{"compound": "LaSm", "space_group": "R-3m", "method": "DFT-PBEsol", "E_f [eV per atom]": 0.01}
{"compound": "HfNbCN", "space_group": "R3m", "system": "-1.5% uniaxial strain along [0001]", "method": "WC", "average DOS within approximately ±0.2 eV of the Fermi level [states/eV per atom]": 0.338, "avg. Fermi velocity v_F [10⁵ m/s]": 6.626}
{"compound": "AlCdInO4", "space_group": "R3m", "system": "(0001) biaxial strain, ε = +0.75%", "method": "LAK", "remark": "doubtful", "hole effective mass m_h* harmonically averaged over directions [m_0]": 3.462}
{"compound": "As2BaMn2", "space_group": "I4/mmm", "system": "(001) biaxial strain, ε = +0.5%", "method": "DFT (LDA)", "maximum local spin moment [μ_B]": 2.896, "experiment": "unstrained As2BaMn2 (tetragonal ThCr2Si2-type, I4/mmm): ordered moment 3.88 μB (for Mn, 10 K, neutron powder diffraction)"}
{"compound": "BiSbSeTe2", "space_group": "P1", "system": "sheared by +6.75% between the [100] and [001] axes", "method": "r²SCAN+D3(BJ)", "average distance from each atom to its closest neighbor [Å]": 2.916, "minimum first-shell coordination distance d_min of Te [Å]": 2.927, "longest Te bond length in the first coordination shell [Å]": 3.186}
{"compound": "Ag2Cu2Al", "space_group": "R3m", "system": "+3.6% uniaxial strain along [0001], other dimensions held", "method": "rSCAN", "remark": "doubtful: the k-mesh, or the interpolation on it, may be too coarse", "average DOS within approximately ±0.2 eV of the Fermi level [states/eV per atom]": 0.273}
{"compound": "Cd7SSe3Te3", "space_group": "Cm", "method": "PET-OMat-S (machine-learned potential)", "E_f [eV per atom]": -0.38}
{"compound": "MoO9W2", "space_group": "Cmmm", "system": "sheared by +2.25% between the [100] and [010] axes", "method": "MACE-MPA-0 (machine-learned potential)", "total energy per atom referenced to zero strain [meV per atom]": 5.387, "τ_shear [GPa]": 5.358}
{"compound": "AlInO3", "space_group": "R32", "system": "biaxially strained by -3.6% in the (10-10) plane, cell otherwise fixed", "method": "DFT-PBE", "average distance from each atom to its closest neighbor [Å]": 1.935, "minimum first-shell coordination distance d_min of Al [Å]": 1.875, "longest Al bond length in the first coordination shell [Å]": 1.970}
{"compound": "Mg6O12SW", "space_group": "R-3", "method": "DFT-PBEsol", "remark": "without LO-TO splitting", "highest optical phonon frequency at Γ [cm^-1]": 854}
{"compound": "Mo2Se3Te", "space_group": "P3m1", "system": "-0.5% biaxial strain in the (0001) plane", "method": "GW (G0W0@PBE)", "calculated E_g (direct) [eV]": 1.533, "experiment": "Mo2Se3Te (alloy, P63/mmc): optical gap 1.42 eV (1 layer, photoluminescence peak)"}
{"compound": "Fe2Hg3Sn2", "space_group": "Pnma", "method": "DFT-PBE", "a-axis lattice constant [Å]": 7.667, "b-axis length [Å]": 4.840, "lattice parameter c [Å]": 17.25}
{"compound": "GaInO4Zn", "space_group": "R3m", "system": "(0001) biaxial strain, ε = -1%", "method": "MACE-MPA-0 (machine-learned potential)", "total energy per atom referenced to zero strain [meV per atom]": 1.885, "average in-plane stress (σ_xx + σ_yy)/2 (tensile > 0) [GPa]": -2.513}
{"compound": "Ag", "space_group": "Fm-3m", "system": "+3% [110] uniaxial strain", "method": "EAM (force field)", "total energy per atom referenced to zero strain [meV per atom]": 4.010, "applied uniaxial stress (σ > 0 for tension) [GPa]": 2.300}
{"compound": "BaCTeZn2", "space_group": "P3m1", "method": "DFT-PBE", "remark": "without LO-TO splitting", "highest optical phonon frequency at Γ [cm^-1]": 500}
{"compound": "Ga2CS", "space_group": "P3m1", "system": "+2.4% biaxial strain in the (10-10) plane", "method": "DFT (LDA)", "calculated E_g (direct) [eV]": 1.141}